Calculated properties

## WCaSr2O6 (P2_1/c, no. 14)
revPBE results
formation energy: -2.65 eV/atom

## C15 Fe2Gd
optB88-vdW results
formation energy: -0.10 eV/atom
measured: formation enthalpy = -35 kJ/mol, or -0.12 eV per atom (at 298 K, by solution calorimetry)